C3H2KN5O5 (P21/c): theory against experiment

Volume
- calculated, r2SCAN+rVV10: 11.09 Å³/atom
- experiment: 11.49 Å³/atom (173 K, diffraction)